DFT results

Calculations on Fe1 Hf2 Mn3 (R-3m, #166) with r²SCAN yield an electronic DOS in a window of about ±0.2 eV centered on the Fermi energy of 0.767 states/eV per atom, an electron spin polarization in an energy window around EF of 53.12 % and a largest local spin magnetic moment μ_spin of 1.766 μB.
Calculations on ordered InP0.25Sb0.75 (R3m, #160) with rMS-RPBEl yield an electronic DOS in a window of about ±0.2 eV centered on the Fermi energy of 0.043 states/eV per atom.
With PBEsol, we obtain for Fe1 Pd7 (I4/mmm, #139) an electronic DOS in a window of about ±0.2 eV centered on the Fermi energy of 1.067 states/eV per atom, an electron spin polarization in an energy window around EF of -22.60 % and a largest local spin magnetic moment μ_spin of 3.340 μB.
With LDA, we obtain for Fe2 Mn3 Pt1 (P-3m1, #164) (-3.6% biaxial strain parallel to (0001)) an electronic DOS in a window of about ±0.2 eV centered on the Fermi energy of 1.181 states/eV per atom, an electron spin polarization in an energy window around EF of 51.51 % and a largest local spin magnetic moment μ_spin of 2.386 μB.
Calculations on Ga1 Mg3 Y4 (P4/mmm, #123) (+1.5% biaxial strain parallel to (001)) with v2-sregTM yield an electronic DOS in a window of about ±0.2 eV centered on the Fermi energy of 0.981 states/eV per atom.
Calculations on Co1 Mo1 Ti1 (P3m1, #156) with LDA yield an electronic DOS in a window of about ±0.2 eV centered on the Fermi energy of 1.365 states/eV per atom, a mean Fermi velocity ⟨vF⟩ of 2.188 10⁵ m/s, an electron spin polarization in an energy window around EF of -6.73 % and a largest local spin magnetic moment μ_spin of 0.456 μB.
Calculations on Ca2Co3Zn (R-3m) with PBEsol+SOC yield an electronic DOS in a window of about ±0.2 eV centered on the Fermi energy of 0.764 states/eV per atom, a largest local spin magnetic moment μ_spin of 1.218 μB and a highest atom-resolved orbital moment mL in absolute value of 0.082 μB.
With r²SCAN, we obtain for Ir1 Mn3 (Pm-3n, #223) (remark: not the ground state) an electronic DOS in a window of about ±0.2 eV centered on the Fermi energy of 0.959 states/eV per atom, an electron spin polarization in an energy window around EF of -39.96 % and a largest local spin magnetic moment μ_spin of 3.839 μB. In the lab, Ir1 Mn3 (L12 (AuCu3 type), Pm-3m) shows an ordered moment of 2.6 μB (for Mn).
With r2SCAN+SOC, we obtain for Ag2 Cu2 In1 Mg1 Sc2 (P-4m2, #115) (same cell size and shape as Sc2Ag2Cu2InGa) an electronic DOS in a window of about ±0.2 eV centered on the Fermi energy of 0.492 states/eV per atom.
Calculations on V2WRe2 (R-3m) with HSE06 yield an electronic DOS in a window of about ±0.2 eV centered on the Fermi energy of 0.367 states/eV per atom.
With SCAN, we obtain for B4 Ta3 (Immm, #71) an electronic DOS in a window of about ±0.2 eV centered on the Fermi energy of 0.256 states/eV per atom.
Calculations on Ta2Ge3 (C2/m) with BEEF-vdW yield an electronic DOS in a window of about ±0.2 eV centered on the Fermi energy of 0.294 states/eV per atom.
Calculations on Hf2FeIr3 (Cmmm) (+1.5% uniaxial strain along [001], other dimensions held) with LDA yield an electronic DOS in a window of about ±0.2 eV centered on the Fermi energy of 0.845 states/eV per atom, an electron spin polarization in an energy window around EF of -35.06 % and a largest local spin magnetic moment μ_spin of 1.723 μB.
With PBEsol, we obtain for Cd1 Mn1 P1 Sr1 (P4/nmm, #129) an electronic DOS in a window of about ±0.2 eV centered on the Fermi energy of 0.672 states/eV per atom, an electron spin polarization in an energy window around EF of -41.37 % and a largest local spin magnetic moment μ_spin of 1.374 μB.
With BEEF-vdW, we obtain for Co2 Fe1 Ga2 Ir2 Zn1 (P4mm, #99) an electronic DOS in a window of about ±0.2 eV centered on the Fermi energy of 0.347 states/eV per atom, an electron spin polarization in an energy window around EF of -14.43 % and a largest local spin magnetic moment μ_spin of 2.884 μB.
With HSE06, we obtain for body-centered cubic W (uniaxially strained by -1.5% along [111]) an electronic DOS in a window of about ±0.2 eV centered on the Fermi energy of 0.281 states/eV per atom and a mean Fermi velocity ⟨vF⟩ of 10.31 10⁵ m/s.
Calculations on Ge4 Pd3 Zr1 (Pm, #6) with optPBE-vdW yield an electronic DOS in a window of about ±0.2 eV centered on the Fermi energy of 0.556 states/eV per atom.
Calculations on Heusler TiCo2Sn (Fm-3m) with rSCAN yield an electronic DOS in a window of about ±0.2 eV centered on the Fermi energy of 0.221 states/eV per atom, a mean Fermi velocity ⟨vF⟩ of 4.402 10⁵ m/s, an electron spin polarization in an energy window around EF of 99.50 % and a largest local spin magnetic moment μ_spin of 1.185 μB. When it is measured, the ordered moment is 1.03 μB (for Co, Moment per Co).
With rev-vdW-DF2, we obtain for Nb1 S2 (R-3m, #166) (uniaxially strained by -1% along [11-20]) an electronic DOS in a window of about ±0.2 eV centered on the Fermi energy of 0.600 states/eV per atom, a mean Fermi velocity ⟨vF⟩ of 4.322 10⁵ m/s, an E_strain of 0.785 meV/atom and a tension-positive uniaxial stress of -1.472 GPa.
Calculations on Co1 Fe5 Rh2 (I4/mmm, #139) (-2.25% biaxial strain parallel to (001)) with r²SCAN yield an electronic DOS in a window of about ±0.2 eV centered on the Fermi energy of 0.288 states/eV per atom, an electron spin polarization in an energy window around EF of -12.93 %, a largest local spin magnetic moment μ_spin of 3.181 μB, an E_strain of 11.87 meV/atom and an average in-plane stress (tensile positive) of -6.672 GPa.
With HISS+SOC, we obtain for WCo2Zn (P4/mmm) (-0.8% biaxial strain in the (001) plane) an electronic DOS in a window of about ±0.2 eV centered on the Fermi energy of 0.429 states/eV per atom and a mean Fermi velocity ⟨vF⟩ of 6.455 10⁵ m/s.
With PBEsol, we obtain for Ga4 Hf1 Mo1 V1 (I-4m2, #119) an electronic DOS in a window of about ±0.2 eV centered on the Fermi energy of 0.539 states/eV per atom.
Calculations on Co1 Y3 Zn2 (P4/mmm, #123) (under 3 GPa pressure) with WC (remark: doubtful: the average over energy may be far from the value at the Fermi level itself, and can even change the other way) yield an electronic DOS in a window of about ±0.2 eV centered on the Fermi energy of 0.765 states/eV per atom.
With r2SCAN+D3(BJ), we obtain for Pt1 S2 Se2 Ta1 (Cm, #8) an electronic DOS in a window of about ±0.2 eV centered on the Fermi energy of 0.560 states/eV per atom.